* VW₃C₄ (No. 38): PBEsol bulk modulus B0 377 GPa
* ZrTiO4 (Pmc21): LDA calculated minimum direct band gap 3.021 eV; vs experimental value: ZrTiO4 (alloy, Pbcn): band gap = 3.65 eV (diffuse reflectance at room temperature)
* Ca2SrI6 (P-62m): r2SCAN effective mass of electrons 0.60 mₑ
* lithium hydroselenide (No. 9), uniaxial [001] strain of +1.6%, laterally clamped: MN15 calculated minimum direct band gap 4.979 eV, uniaxial normal stress (compression negative) 0.475 GPa
* Rb2TaSCl5 (I4mm): PET-MAD-S 1.6+D3(BJ) (machine-learned potential) volume 27.5 A^3/atom
* In₃Ni₂Zr (No. 191): PBEsol single-crystal elastic constant C33 213.6 GPa, single-crystal elastic constant C44 70.50 GPa, Drude plasma energy ħω_p averaged over directions 4.021 eV, Drude plasma frequency for light polarized in the basal plane 4.040 eV, Drude plasma frequency for light polarized along c 3.983 eV, bulk resistivity × MFP, directional mean 15.22 10⁻¹⁶ Ω m²
* InMo₃ (No. 65): HSEsol+SOC density of states within about 0.2 eV of the Fermi energy 0.496 states/eV per atom, mean Fermi velocity ⟨vF⟩ 5.591 10⁵ m/s
* Ti₂HfTe₆ (No. 162), (0001) plane strained biaxially by -1%: r²SCAN+D3(BJ) lowest optical phonon frequency at Γ (imaginary shown as negative) 70.58 cm^-1
* InTi₄N₂S (No. 187): PBEsol single-crystal elastic constant C33 309.1 GPa, single-crystal elastic constant C44 121.5 GPa, Poisson's ratio (Hill) 0.230, longitudinal wave velocity of the polycrystalline aggregate 7.363 km/s, polycrystalline transverse sound velocity 4.362 km/s, θD from the mean sound velocity 613.1 K
* Zn₄Be₄S₇Se (No. 156): PET-OMat-S (machine-learned potential) E_f -0.87 eV per atom
* MoInO₄F (No. 12): r2SCAN lowest optical phonon frequency at Γ (imaginary shown as negative) 11.94 cm^-1, mean electronic dielectric constant ε∞ 2.916, zero-frequency electronic refractive index (directional average) 1.708
* lanthanum yttriate (No. 148): PBEsol volume 15.7 A^3/atom
* WPtMo2S8 (P-6m2): rVV10 bulk modulus B0 52 GPa
* SnMgPbSe₃ (No. 44): AM05 E_f -0.74 eV per atom
* AuTiZr₂ (No. 123), (100) plane strained biaxially by -0.8%: r2SCAN lowest optical phonon frequency at Γ (imaginary shown as negative) 89.43 cm^-1
* Al₃As₂Sb (No. 44): PET-MAD-S 1.6 (machine-learned potential) E_f -0.47 eV per atom
* NiScAs (No. 216), (001) plane strained biaxially by -0.5%: LDA calculated band gap 0.49 eV
* TiCaTeO₆ (No. 149): DD-r²SCANH calculated band gap 5.45 eV
* MnCaSi₂O₆ (No. 148), -3% uniaxial deformation along [112̄0]: SevenNet-l3i5 (machine-learned potential) energy relative to the unstrained structure 3.995 meV/atom, uniaxial normal stress (compression negative) -3.155 GPa
* ScTlF₆ (No. 148): HSE06 calculated minimum direct band gap 6.312 eV
* Cu₈Cr (No. 139): HSE06 volume 12.5 A^3/atom
* Y₂SiSe (No. 123): PET-OMAD-S (machine-learned potential) bulk modulus B0 73 GPa
* Al₃Ga₂N₃P₂ (No. 160), 2.5 GPa: r2SCAN dilatation ΔV/V -1.816 %
* IrCsSe₂ (No. 164): AK13 mean electronic dielectric constant ε∞ 8.017, zero-frequency electronic refractive index (directional average) 2.831
* Cu₂HOCl (No. 99): rVV10 E_f -0.52 eV per atom
* Sr2Au3Ge (R-3m), +0.75% biaxial strain in the (0001) plane: r2SCAN lattice parameter along the a axis 5.888 angstrom, c-axis lattice parameter 13.71 angstrom, mass density 10.15 g/cm³, average distance from each atom to its closest neighbor 2.998 angstrom, shortest center-to-vertex distance in the Au coordination polyhedron 2.848 angstrom, distance from Au to its farthest first-shell neighbor 3.422 angstrom
* Sn₂Ru₂LaSc (No. 99): PBEsol density of states within about 0.2 eV of the Fermi energy 0.608 states/eV per atom, G_VRH 24.74 GPa, Hill-averaged Young's modulus 66.97 GPa, single-crystal elastic constant C11 155.9 GPa, single-crystal elastic constant C12 74.25 GPa, single-crystal elastic constant C13 41.08 GPa
* SnZrScN (No. 186), at the lattice parameters of ScTiSnN: r2SCAN phonon-limited basal-plane resistivity at 300 K 13.16 μΩ·cm, phonon-limited resistivity along the c axis at 300 K 27.22 μΩ·cm, electron-phonon coupling constant λ 0.329, 300 K electron mean free path 9.815 nm
* PbAuLa (No. 186): HSE06 lowest optical phonon frequency at Γ (imaginary shown as negative) 55.56 cm^-1
* CuV₃Hf₂ (No. 166), at the lattice parameters of Hf₂V₃Pt: HSEsol+SOC calculated band gap 0.00 eV
* In₅P₂Sb₃ (No. 119): PET-OMat-S+D3(BJ) (machine-learned potential) E_f -0.05 eV per atom
* Ti₃ZrB₂S₂ (No. 156): PBEsol volume 13.7 A^3/atom